{"compound": "TiNbVN3", "space_group": "P-6m2", "system": "P-6m2 atomic arrangement with 14% mixed pairs", "method": "PET-OMat-S (machine-learned potential)", "formation energy [eV per atom]": -1.26}
{"compound": "half-Heusler ZrPdSn", "system": "under biaxial strain of -1.5% in the (111) plane", "method": "MACE-MPA-0 (machine-learned potential)", "energy relative to the unstrained cell [meV/atom]": 6.207, "mean in-plane stress, positive in tension [GPa]": -3.094}
{"compound": "NbWAl6", "space_group": "P4/mmm", "system": "under 12 GPa pressure", "method": "rev-vdW-DF2", "density of states within about 0.2 eV of the Fermi level [states/eV per atom]": 0.407}
{"compound": "MoReSn2S8", "space_group": "P3m1", "system": "under biaxial strain of +1.5% in the (0001) plane", "method": "LDA", "density of states within about 0.4 eV of the Fermi level [states/eV per atom]": 0.244}
{"compound": "Ta3Mo3N4", "space_group": "P4mm", "system": "+4.5% shear deformation between [110] and [001]", "method": "PBE", "calculated band gap [eV]": 0.00}
{"compound": "CuBiTeSe", "space_group": "Pmc21", "system": "+3% biaxial strain in the (100) plane", "method": "PBE", "lattice constant a [Å]": 4.181, "lattice constant b [Å]": 4.501, "lattice constant c [Å]": 13.01, "density [g/cm³]": 6.499, "mean distance to the nearest neighbour [Å]": 2.552, "shortest distance from Bi to its first shell of neighbours [Å]": 2.716}
{"compound": "zircon-type BiVO4", "system": "ε_[110] = -1.2%, uniaxial", "method": "PBE", "volume [Å³ per atom]": 14.7, "observed": "unstrained BiVO4 (I41/amd): volume = 14.63 Å³/atom (diffraction)"}
{"compound": "Zn2SSe", "space_group": "P-4m2", "method": "HSE06@PBE", "calculated band gap [eV]": 2.75}
{"compound": "NbC", "space_group": "P63/mmc", "method": "PBEsol", "density [g/cm³]": 6.775, "mean distance to the nearest neighbour [Å]": 2.120, "lattice constant a [Å]": 3.672, "lattice constant c [Å]": 4.404, "mean distance from the Nb site to its 5 nearest neighbours [Å]": 2.153, "observed": "NbC (B1 (rock salt), Fm-3m): density = 7.78 g/cm³"}
{"compound": "AlB3N4", "space_group": "Pmm2", "system": "under 4 GPa pressure", "method": "TPSS", "calculated smallest direct gap [eV]": 2.739}
{"compound": "NbTi2Al6", "space_group": "C222", "method": "WC", "density of states within about 0.2 eV of the Fermi level [states/eV per atom]": 1.069}
{"compound": "Ga4Al4N7P", "space_group": "Cm", "method": "PBEsol", "lattice constant a [Å]": 21.75, "lattice constant b [Å]": 3.227, "lattice constant c [Å]": 5.602, "density [g/cm³]": 4.503, "mean distance to the nearest neighbour [Å]": 1.927, "β of the conventional cell [°]": 104.7}
{"compound": "Sc2O2Se", "space_group": "I4/mmm", "system": "under 5 GPa pressure", "method": "rev-vdW-DF2", "hole mass (harmonic mean over directions) [m_e]": 0.475}
{"compound": "HfZr2N3", "space_group": "P-3m1", "system": "+2% biaxial strain in the (0001) plane", "method": "PBE", "density of states within about 0.4 eV of the Fermi level [states/eV per atom]": 0.333, "energy relative to the unstrained cell [meV/atom]": 12.17, "mean in-plane stress, positive in tension [GPa]": 8.290}
{"compound": "rutile VO2", "system": "under 3 GPa pressure", "method": "PBE", "density [g/cm³]": 4.662, "mean distance to the nearest neighbour [Å]": 1.920, "shortest distance from V to another atom [Å]": 1.920, "observed": "VO2 (tetragonal, P42/mnm) at ambient pressure: density = 4.65 g/cm³ (theoretical density)"}
{"compound": "Ga2AlP2Sb", "space_group": "P3m1", "method": "PBE", "remark": "without LO-TO splitting", "highest zone-center phonon frequency [cm⁻¹]": 413}